With DFT (r2SCAN), we obtain for LuLi2KO3 (P3m1) a crystal density of 5.09 g/cm3, a formation energy ΔE_cp relative to the most competing phases of 133 meV atom⁻¹ and an energy of cohesion of 4.85 eV atom⁻¹.

Calculations on Al4ZnCo2Mo (I4/mmm) with DFT (r2SCAN) yield a calculated energy band gap of 0.00 eV.

With r2SCAN+rVV10, we obtain for CdTlBr3 (Cmcm) an average volume per atom of 29.6 Å³ per atom. When CdTlBr3 (Pnma) is measured, the volume is 29.86 Å³/atom (diffraction).

With DFT (PBE), we obtain for Mo2VN3 (Pmn2_1) an average volume per atom of 9.6 Å³ per atom.

With hybrid DFT (HSE06), we obtain for Na2SiB2O6 (R-3m) a calculated energy band gap of 4.97 eV.

With DFT (r2SCAN), we obtain for MnVMoO6 (P1) a crystal density of 4.74 g/cm3 and an energy of cohesion of 5.59 eV atom⁻¹.

With DFT (PBE), we obtain for InRh5EuAs2 (P4/mmm) a magnetic moment per atom of 0.00 Bohr magnetons per atom.

Calculations on PaScF8 (P4/mcc) with hybrid DFT (HSE06) yield a calculated energy band gap of 6.06 eV.

With DFT (r2SCAN), we obtain for Nb2EuB6 (P6/mmm) a crystal density of 7.26 g/cm3, a formation energy ΔE_cp relative to the most competing phases of 3 meV atom⁻¹, an energy of cohesion of 6.47 eV atom⁻¹ and an electronic density of states at the Fermi level N(E_F) of 0.31 per eV per atom.

With DFT (PBEsol), we obtain for CeAsS (P4/nmm) a formation energy per atom of -1.59 eV atom⁻¹.

Calculations on FeCaGe (P4/nmm) (double counting: fixed, kelvin: 600) with PBEsol+DMFT at 600 K with a fixed double counting yield a magnetic-ion PDOS normalized to the total DOS at the poorer DMFT gap edge (0 when the gap is absent or determined by a wide band) of 0.0 %.

Calculations on ZnReCl6 (Fm-3m) with DFT (r2SCAN) yield a magnetic moment per atom of 0.00 Bohr magnetons per atom.